Calculated properties

We ran DFT (PBE) on a (110) surface slab of niobium (with a thickness of about 9 Å) and found that its electron work function is 4.51 eV. When the hexagonal VMoN2(11-20) surface [P-6m2] (t_film = 5.6 Å) is calculated with r2SCAN meta-GGA, the electron work function is 3.88 eV. When the tetragonal BaFe2P2(101) surface [I4/mmm] (t_film = 14.5 Å) is calculated with DFT (PBEsol) (remark: doubtful), the electron work function is 4.23 eV. When the (001) surface of rock-salt TiC [Fm-3m] (8.6 Å film) is calculated with DFT (PBE), the electron work function is 4.46 eV. As measured, the (001) surface of TiC (Fm-3m) has a work function of 3.8 eV ((001) face, experiment quoted from Oshima et al.). When a free-standing 2D crystal of monoclinic manganese phosphorus trisulfide [C2/m] (thickness of 2 layers) is calculated with DFT-LDA (remark: not the ground state), the electron work function is 5.36 eV. Measurements on MnPS3 (layered MPS3 structure, C2/m) find a work function of 5.45 eV (few layers, 13 layers, (001) face, ARPES secondary electron cutoff). When the rhombohedral ordered In0.5Al0.5Bi(11-20) surface [R-3m] (t_film = 6.4 Å) is calculated with rev-vdW-DF2, the electron work function is 4.23 eV. We ran DFT (PBEsol) on the (100) surface of KZnBi [P4/nmm] (9.4 Å film) and found that its electron work function is 3.07 eV. When the tetragonal IrPdGe(100) surface [P4/nmm] (t_film = 9.6 Å) is calculated with DFT (PBEsol), the electron work function is 5.01 eV. We ran r2SCAN meta-GGA on a (110) slab of frohbergite (iron ditelluride) (t_film = 11.9 Å) (remark: doubtful) and found that its electron work function is 4.95 eV. We ran vdW-DF2 on the tetragonal Mg2AgCuAs2(001) surface [P-4m2] (t_film = 19.9 Å) and found that its electron work function is 3.40 eV. When the Cd_In defect in a sheet of InGaSSe (site fraction 1/9) is calculated with PBE+D3 (remark: doubtful), the electron work function is 6.17 eV. When the orthorhombic Ru2CoCu(110) surface [Pmmm] (t_film = 6.3 Å) is calculated with PW91 (remark: doubtful), the electron work function is 5.04 eV. When the Ga_Nb defect in a sheet of NbMoSe4 (with 16.7% gallium) is calculated with SCAN, the electron work function is 5.63 eV. When the monoclinic GaAl2(001) surface [C2/c] (t_film = 6.9 Å) is calculated with DFT (PBEsol), the electron work function is 4.03 eV. We ran DFT (PBEsol) on the tetragonal ScNbGa2(110) surface [P4/mmm] (t_film = 8.2 Å) and found that its electron work function is 3.83 eV. We ran r2SCAN meta-GGA on the palladium(111) surface (t_film = 4.6 Å) and found that its electron work function is 5.22 eV. As measured, it has a work function of 5.9 eV ((111) face). When the monoclinic Ag2CuSn(010) surface [Pm] (t_film = 20.6 Å) is calculated with r2SCAN meta-GGA, the electron work function is 4.52 eV. When the NaCl-type indium phosphide(001) surface (t_film = 8.2 Å) is calculated with DFT (PBEsol), the electron work function is 4.85 eV. Experiment gives InP (zincblende, F-43m) a work function of 4.65 eV. When the CrB-type calcium monosilicide(001) surface (t_film = 9.7 Å) is calculated with DFT (PBEsol), the electron work function is 3.44 eV. We ran DFT (PBEsol) on the (001) surface of CsSeO4 [I41/amd] (7.3 Å film) and found that its electron work function is 7.28 eV. We ran DFT (PBEsol) on the γ-titanium aluminide(110) surface (t_film = 6.0 Å) and found that its electron work function is 4.12 eV. We ran r2SCAN+rVV10 on a sheet of graphite (C) [P63/mmc] (2 layers) (remark: doubtful) and found that its electron work function is 4.37 eV. Experimentally, C (graphene monolayer on H-terminated SiC, P63/mmc) has a work function of 4.79 eV (monolayer, film, frequency-modulated Kelvin probe force microscopy). We ran vdW-DF-cx on the rhombohedral ordered Ta0.5Nb0.5C(10-10) surface [R-3m] (t_film = 4.6 Å) and found that its electron work function is 4.25 eV. When a free-standing 2D crystal of rhombohedral GeBi2Te4 [R3m] (thickness of 2 layers) is calculated with DFT-LDA (remark: doubtful), the electron work function is 4.59 eV.